Computed values

| Compound | Symmetry | System | Method | Remark | Result | observed |
|---|---|---|---|---|---|---|
| Al2CS | No. 156 | - | LDA | - | lattice parameter along the a axis 3.411 Å; length of lattice vector c 5.980 Å; mass per unit volume 2.702 g/cm3; average nearest-neighbor distance 2.022 Å | - |
| Cd2PCl | No. 160 | - | PBE+D3(BJ) | - | bulk modulus 34 GPa | - |
| Pb2HfZrO6 | No. 123 | - | LDA | - | computed bandgap 2.3 eV | - |
| hexagonal NiTe | - | uniaxially strained by -3% along [0001] | LDA | - | volume 17 Å³/atom | unstrained NiTe (P63/mmc): volume 18.45 Å³/atom (diffraction) |
| NaMnBi | No. 129 | -0.75% isotropic strain within the (110) plane | r2SCAN | - | lattice parameter along the a axis 4.535 Å; length of lattice vector c 7.574 Å; mass per unit volume 6.116 g/cm3; average nearest-neighbor distance 2.988 Å; relative change in the (110) interplanar spacing 0.631 % | unstrained NaMnBi (P4/nmm): a = 4.527, c = 7.672 Å (powder, 16 K, neutron diffraction) |
| A-type Lu2O3 | - | - | GW (G₀W₀@PBE) | doubtful | computed Eg^dir 4.173 eV | Lu2O3 (Ia-3): band gap 5.5 eV |
| B11 TiAg | No. 129 | - | EAM (force field) | without LO-TO splitting | maximum zone-center phonon frequency (no LO-TO splitting) 258 cm⁻¹ | - |
| CdS | No. 225 | in the unit cell of CdSe | RPBE | - | computed bandgap 0.3 eV | unstrained CdS (phase not stated): band gap 2.4 eV (bulk crystal) |
| InAl2GaSe6 | - | sheet, +3.6% biaxial strain in its plane | optB88-vdW | doubtful | electron affinity χ 5.6 eV | - |
| SrTi2SnS6 | No. 123 | at 2 gigapascals | PBEsol | - | D(E) averaged from about 0.2 eV below to about 0.2 eV above EF 0.288 states/eV per atom | - |
| In2GaAl3N6 | No. 8 | - | MACE-MPA-0 (machine-learned potential) | - | heat of formation -0.8 eV/atom | - |
| Ta2WCN2 | Pm | - | r2SCAN | - | lattice parameter along the a axis 5.173 Å; unit-cell edge length b 2.891 Å; length of lattice vector c 5.236 Å; mass per unit volume 14.27 g/cm3; average nearest-neighbor distance 2.079 Å; conventional unit-cell parameter β 119.5 ° | - |
| BaS | No. 194 | initialized in the NiAs-type phase | PBEsol | - | energy relative to the rock-salt phase 101.9 meV/atom | - |
| Ti2TaWCo8 | No. 160 | +2% isotropic strain within the (0001) plane | EAM (force field) | - | strain energy Es 9.535 meV/atom; average of the two in-plane principal stresses (tension taken as positive) 5.630 GPa | - |
| Sn | No. 69 | - | r2SCAN | doubtful: it includes the strain energy of another functional's geometry | energy relative to the Pm-3m phase 100.2 meV/atom | - |
| La2TiFeO6 | No. 123 | - | PW91 | - | magnetic moment 0.1 μB per atom | - |
| SrTiSn2Si2 | No. 38 | - | PBEsol | - | D(E) averaged from about 0.2 eV below to about 0.2 eV above EF 0.702 states/eV per atom | - |
| BaHfO2S | No. 123 | at 3 gigapascals | PBE | - | G_VRH 74.94 GPa; isotropic Young's modulus in the Voigt–Reuss–Hill (VRH) scheme 188.0 GPa; elastic constant C11 284.2 GPa; elastic constant C12 120.8 GPa; elastic constant C13 39.73 GPa | - |
| CdHgZnSe3 | No. 44 | - | revPBE | - | volume 29 Å³/atom | - |
| willemite-II Si3N4 | - | -0.5% isotropic strain within the (111) plane | GFN1-xTB (tight binding) | - | electron effective mass m* 0.67 m₀ | Si3N4 (amorphous): electron mass 0.5 m_e (film, approximate value) |
| WSTe | P-3m1 | - | LDA | doubtful: it includes the strain energy of another functional's geometry | heat of formation -0.5 eV/atom | - |
| Ba2TiMoO6 | No. 225 | - | PBE | - | volume 13 Å³/atom | - |
| SrZrO3 | No. 99 | - | PBE | - | computed bandgap 3.4 eV | - |
| CoNi4Si10 | No. 71 | -1.2% isotropic strain within the (001) plane | PBEsol | - | volume 13 Å³/atom | - |
| ZnCd2SnO5 | No. 156 | in the unit cell of ZnGe2SnO5 | LDA | - | D(E) averaged from about 0.2 eV below to about 0.2 eV above EF 0.406 states/eV per atom | - |
| ordered Zr0.5Ti0.5H | No. 47 | -1% isotropic strain within the (010) plane | PBEsol | - | volume 11 Å³/atom | - |
| BaPbO2S | No. 123 | at 3 gigapascals | PET-OMat-S (machine-learned potential) | - | volume 20 Å³/atom | - |
| Si3Ge2Sn | No. 156 | +1.2% isotropic strain within the (10-10) plane | PBEsol | - | D(E) averaged from about 0.2 eV below to about 0.2 eV above EF 0.104 states/eV per atom; strain energy Es 2.695 meV/atom; average of the two in-plane principal stresses (tension taken as positive) 1.624 GPa | - |
| Rb2SnF6 | No. 164 | in the unit cell of Cs2SnF6 | PBEsol | - | computed bandgap 5.2 eV | - |
| TiMoRu2 | No. 123 | uniaxially strained by +3% along [001], zero transverse strain | PET-OMAD-S (machine-learned potential) | - | strain energy Es 13.49 meV/atom; uniaxial stress σ (positive in tension) 9.809 GPa | - |
| PbZnS2 | No. 166 | - | LAK | - | heat of formation -0.7 eV/atom | - |
| wurtzite AlSb | - | +1.5% isotropic strain within the (0001) plane | PBEsol | doubtful | static εr 13 | unstrained AlSb (zincblende, F-43m): static permittivity 11.21 (300 K) |